compound  space group  case  theory  remark  result  experimental value
CsAuO  I4/mmm, #139  -  r²SCAN  -  bulk modulus B 27 GPa  -
MgLaNi2P2  P-3m1, #164  (11-20) facet, slab thickness = 4.0 Å  LDA  -  DOS within ~0.2 eV of EF 0.564 states/eV per atom  -
Zr6PdTe2  P-62m, #189  (10-10) facet, slab thickness = 13.3 Å  r²SCAN  -  surface energy per unit area 1.34 J m-2  -
NbVW2Si2C6  Cm, #8  -  r²SCAN  doubtful: the cell and its end members may not have kept one structure  excess enthalpy over a mechanical mixture of P3m1 NbWSiC3 and P3m1 VWSiC3 -11.70 meV/atom  -
Ti2Ni  Fd-3m, #227  vanadium at the Ti position (6-fold site), on 1 of 16 sublattice sites  HSE06  -  DOS within ~0.4 eV of EF 0.598 states/eV per atom  -
WRu3Al2  P4/mmm, #123  (101) facet, slab thickness = 11.4 Å  HSE06  -  DOS within ~0.2 eV of EF 0.389 states/eV per atom  -
HfTaAu  P4/nmm, #129  -  PBEsol  -  elastic constant C33 263.0 GPa; elastic constant C44 81.60 GPa; Hill-averaged Poisson ratio 0.323; longitudinal acoustic velocity (polycrystalline average) 3.970 km/s; polycrystalline transverse sound velocity 2.030 km/s; elastic Debye temperature θD 256.4 K  -
TiV2Ag4  I4mm  -  PBEsol  -  DOS within ~0.4 eV of EF 1.004 states/eV per atom; spin polarisation in the vicinity of the Fermi level 29.98 %; maximum local spin moment 1.726 Bohr magnetons  -
YbRu2Ge2  I4/mmm, #139  -  PBEsol  -  lattice parameter a 4.186 Å; lattice parameter c 9.909 Å  a = 4.212, c = 9.755 Å (single crystal, X-ray powder diffraction)
Au2InAlTe4  I-42m, #121  -  r²SCAN  -  elastic constant C44 22.98 GPa; Hill-averaged Poisson ratio 0.354; longitudinal acoustic velocity (polycrystalline average) 3.293 km/s; polycrystalline transverse sound velocity 1.567 km/s; elastic Debye temperature θD 165.8 K  -
neodymium monotelluride  -  thin (001)-oriented layer, approximately 10 Å thick  PBEsol+SOC  -  magnetic moment 1.84 Bohr magnetons per atom  -
Be3ZnTe4  P-43m, #215  -  PBEsol  -  longitudinal acoustic velocity (polycrystalline average) 4.434 km/s; polycrystalline transverse sound velocity 2.565 km/s; elastic Debye temperature θD 295.9 K  -
Nb3Si2  P4/mbm, #127  (101) facet, slab thickness = 6.2 Å  HSE06  doubtful: it includes the strain energy of another functional's geometry  surface energy per unit area 2.74 J m-2  -
PtSi4P4  P1, #1  B at the Si position (BSi) (site 4 of 4), on 1 of 16 sublattice sites  r²SCAN  -  substitution energy 0.56 eV  -
Pb3Si3C4Ge2  Cm, #8  -  PET-OMat-S (machine-learned potential)  -  elastic Debye temperature θD 257.3 K  -
MgZnCo4S8  F-43m, #216  neutral Cu interstitial defect (Cu_i), 28-atom supercell  HSE06  -  calculated largest spacing between adjacent energy levels near the Fermi level 0.849 eV; calculated energy gap between occupied and unoccupied states 0.000 eV  -
Cd8SSeTe6  Cm, #8  -  GW (G0W0@r2SCAN)  -  calculated largest spacing between adjacent energy levels near the Fermi level 1.029 eV; calculated energy gap between occupied and unoccupied states 1.029 eV  -
AgSnGe2Te4  P2/m  -  PBEsol  -  DOS within ~0.4 eV of EF 0.387 states/eV per atom  -
Ni5GeS2  I4/mmm, #139  isolated sheet, 2 ML  r2SCAN+rVV10  -  calculated electronic band gap 0.00 eV  -
ZrNiCuAl  F-43m, #216  (110) facet, slab thickness = 8.6 Å  r2SCAN+rVV10  -  surface energy per unit area 2.11 J m-2  -
K5H3F2  C2/m  (010) surface, 3.8 Å film  MS1  -  valence band maximum below the vacuum level 3.64 eV  -
CoIn2  -  thin (101)-oriented layer, thickness ≈ 8 Å, Ir substituted for the outermost Co  LDA  -  DOS within ~0.2 eV of EF 0.722 states/eV per atom; spin polarisation in the vicinity of the Fermi level -1.99 %; maximum local spin moment 0.241 Bohr magnetons  -
Ba2Ti5O9  P4/mmm, #123  neutral Ba-site vacancy (VBa), 32-atom supercell  HSE12s  -  DOS within ~0.4 eV of EF 0.229 states/eV per atom  -
MnBiS2Cl  Pnma, #62  (010) facet, slab thickness = 3.8 Å  PBEsol+DMFT  not the ground state  largest persistent d-electron local moment in the paramagnet 4.844 Bohr magnetons; maximum instantaneous local moment of a d shell 4.860 Bohr magnetons  -
ScRh4In3  C2/m, #12  -  r²SCAN  -  mean atomic volume 16.4 A^3/atom  -
Gd2B3C2  Cmmm, #65  (010) facet, slab thickness = 6.8 Å  r²SCAN  doubtful: it includes the strain energy of another functional's geometry  surface energy per unit area 3.27 J m-2  -
Sn3Pb5S2Se4Te2  I4/mmm, #139  -  HSE06  doubtful: it includes the strain energy of another functional's geometry  excess enthalpy over a mechanical mixture of P4/mmm Sn4SSe2Te and P4/mmm Pb4SSe2Te 8.745 meV/atom  -
MoPd2  Cmcm, #63  (100) facet, slab thickness = 12.3 Å  PBEsol  -  DOS within ~0.2 eV of EF 1.095 states/eV per atom  -
wurtzite ZnS  P63mc  Pt substituting for Zn, 1 in 18  MS-B86bl  -  total magnetic moment per cell 1.998 Bohr magnetons; maximum local spin moment 0.922 Bohr magnetons  -
Ge5S2SeTe2  Cm, #8  (010) facet, slab thickness = 4.0 Å  HISS  doubtful: it includes the strain energy of another functional's geometry  surface energy per unit area 0.09 J m-2  -
Hf2NiSi2  P4/mbm, #127  -  vdW-DF-cx  doubtful: it includes the strain energy of another functional's geometry  E_form -0.80 eV per atom  -
CdGaSbSe  R3m, #160  (11-20) facet, slab thickness = 6.5 Å  PBEsol  -  valence band maximum below the vacuum level 5.11 eV  -